First-principles data

| formula | space group | functional | cell volume per atom [Å³ per atom] | experiment |
|---|---|---|---|---|
| trigonal PtSe<sub>2</sub> | P-3m1 | r²SCAN | 23.2 | volume 20.18 Å³/atom (diffraction) |
| rhombohedral RbBO<sub>2</sub> | R-3c | revPBE | 18.4 | volume 16.12 Å³/atom (293 K, diffraction) |